Simulation summary

CsCl-type SnTe | GGA-PBEsol | volume: 27.6 Å3/atom; vs lab value: SnTe (Fm-3m): volume 31.11 Å³/atom (diffraction)
PbTiAs₂O₈ [C2/m, No. 12], (010) plane strained biaxially by +3% | r²SCAN (remark: doubtful) | directional harmonic mean hole mass ⟨1/mh*⟩⁻¹: 2.262 m_e